Calculations on a two-dimensional structure of TiCl2 (R3m) (1 layer) with r2SCAN+rVV10 yield an orientationally averaged effective hole mass (harmonic average) of 0.590 m_e.

With HSE06, we obtain for orthorhombic GeS a theoretical widest DOS gap near the Fermi level E_F of 1.701 eV and a theoretical energy gap between occupied and unoccupied states of 1.701 eV. When it is measured, the band gap is 1.65 eV.

Calculations on the (100) surface of WMo2Al8 (C2/m) (4.5 Å film) with r2SCAN+SOC yield a mean density of states in a window of roughly ±0.2 eV centred on E_F of 0.480 states/eV per atom.

With r2SCAN, we obtain for Cl_Te (3-fold site) in a sheet of As2Te3 (4.76% Cl) a distance between the outermost atomic planes of 7.103 Å, an average distance from the dopant site to its 3 nearest neighbors of 2.954 Å and a per-atom area change ΔA/A_0 of 1.636 %.

Calculations on RbLi2YCl6 (R-3) with PBEsol yield a formation energy from the elements of -2.1 eV/atom.

Calculations on Au substituting for Cu in HfCu4Al (F-43m) (1 in 16) with HSE06 yield a mean density of states in a window of roughly ±0.4 eV centred on E_F of 0.366 states/eV per atom.

Calculations on V_Zn^{0} (site 3 of 3) in Y2AgZn4Al3 (P-4m2) (30-atom cell) with r2SCAN yield a mean density of states in a window of roughly ±0.4 eV centred on E_F of 0.427 states/eV per atom.

With mBEEF, we obtain for Ta2Mo2C3 (C2/m) a mean density of states in a window of roughly ±0.2 eV centred on E_F of 0.397 states/eV per atom.

With DD-r2SCANH, we obtain for Ba substituting for K in RbKHgTe (F-43m) (1 in 8) (remark: doubtful) a net μ_spin per cell of 1 μB.

Calculations on the (010) Mg3Se2Te surface (Cc) (6.5 Å film) with LDA yield an E_vac − E_VBM of 5.8 eV.

Calculations on a film, in (100) orientation, of TaRuRhGe (about 8 Å thick, with Ir for the outermost Rh) with r2SCAN yield a mean density of states in a window of roughly ±0.2 eV centred on E_F of 0.538 states/eV per atom.

Calculations on Ni substituting for Cr (site 1 of 3) in Cr3HfTi2N6 (P3m1) (1 in 12) with r2SCAN yield a lattice constant a of 3.034 Å, a lattice constant c of 14.48 Å, an average distance from the dopant site to its 6 nearest neighbors of 2.144 Å and a relative change in mean atomic volume of 0.159 %.

Calculations on MnPdS2 (R-3m) with MACE-MPA-0 (machine-learned potential) yield an atomic volume of 17 Å³/atom.

With r2SCAN, we obtain for a neutral Zn vacancy (next to 2 Au, 8 Ni and 2 Zn) in Ni6AuZn5 (P2/m) (24-atom cell) a mean outward displacement of first-shell atoms from the defect site of -0.029 Å and a max. displacement of host atoms of 0.089 Å.

Calculations on the (101) surface of MgIn2Po4 (I-42m) (5.7 Å film) with r2SCAN+D3(BJ)-ATM (remark: doubtful: it includes the strain energy of another functional's geometry) yield a surface energy per unit area of 0.3 J/m2.

Calculations on Cs2PbSn2Te4 (C2/m) with r2SCAN yield an atomic volume of 41 Å³/atom.

Calculations on 2H ε-GaSe with r2SCAN yield a theoretical widest DOS gap near the Fermi level E_F of 1.440 eV and a theoretical energy gap between occupied and unoccupied states of 1.440 eV. In experiments on it, the band gap is 2.01 eV (hexagonal layered, 300 K, photoluminescence).

With HSE06, we obtain for Pb_Ga (site 1 of 4) in InGa4BP6 (P1) (1 in 8) (remark: doubtful: it includes the strain energy of another functional's geometry) a substitution energy of 2.4 eV.

Calculations on Ti substituting for Mg in Mg2PN3 (Cmc21) (1 in 12) with r2SCAN50 (remark: doubtful) yield a theoretical widest DOS gap near the Fermi level E_F of 5.779 eV. Measurements on undoped Mg2PN3 (Cmc21) find a band gap of 5.0 eV (powder, diffuse reflectance).

With PBEsol, we obtain for Sb_Ge in BeHgGeSe4 (I-4) (1 in 5) (remark: doubtful) a net μ_spin per cell of 0.333 μB and a maximum local spin moment of 0.037 μB.

With r2SCAN, we obtain for TaVB4 (P6/mmm) a lattice constant a of 3.047 Å, a lattice constant c of 6.306 Å, a D_calc of 9.011 g/cm3, a mean NN distance of 1.960 Å and a separation of the closest pair of atoms of 1.759 Å.

With HSE06, we obtain for the (100) Ti5Zn2Al surface (I4/mmm) (7.9 Å film) a mean density of states in a window of roughly ±0.2 eV centred on E_F of 0.588 states/eV per atom.

Calculations on Cd substituting for Ni in Fe2PtNiN (P4/mmm) (1 in 6) with r2SCAN yield a substitution energy of 1.7 eV.

With r2SCAN, we obtain for the (010) ordered Hg0.6Zn0.4Se0.2Te0.8 surface (Imm2) (6.6 Å film) an electron affinity (EA) of 4.0 eV.

Calculations on Sn_Au^{0} in AuSn4Sb3 (Pmn21) (32-atom cell, from the pure elements) with vdW-DF2 (remark: doubtful: it includes the strain energy of another functional's geometry) yield a formation energy E_f of 0.5 eV.

With LDA, we obtain for the (110) surface of MnRu5Al4 (P4/mmm) (6.3 Å film) (remark: doubtful: it includes the strain energy of another functional's geometry) a surface energy per unit area of 2.9 J/m2.

With PBEsol, we obtain for Au2SnSb (R3m) a lowest zone-center optical phonon frequency (negative if imaginary) of 65.08 cm-1.

With HSE06, we obtain for Ga substituting for Cd in CdCN2 (R-3m) (6.25% Ga) a theoretical widest DOS gap near the Fermi level E_F of 3.233 eV and a theoretical energy gap between occupied and unoccupied states of 0.000 eV.

With r2SCAN, we obtain for Sn_Mg in BaCa4Mg (P4/mmm) (1 in 4) a mean density of states in a window of roughly ±0.4 eV centred on E_F of 1.040 states/eV per atom.

With PET-OMAD-S (machine-learned potential), we obtain for ordered LiIn2BiSe1.5S0.5 (C2) a bulk modulus of 33 GPa.

Calculations on W_Ti^{0} (site 1 of 2) in Ti2TaW2N5 (P3m1) (40-atom cell) with HSE06 yield a mean density of states in a window of roughly ±0.4 eV centred on E_F of 0.295 states/eV per atom.

With HSE06, we obtain for a neutral Ga vacancy (next to 3 Ru and 6 Sc) in ScRuGa (P-62m) (27-atom cell) a mean density of states in a window of roughly ±0.4 eV centred on E_F of 0.352 states/eV per atom.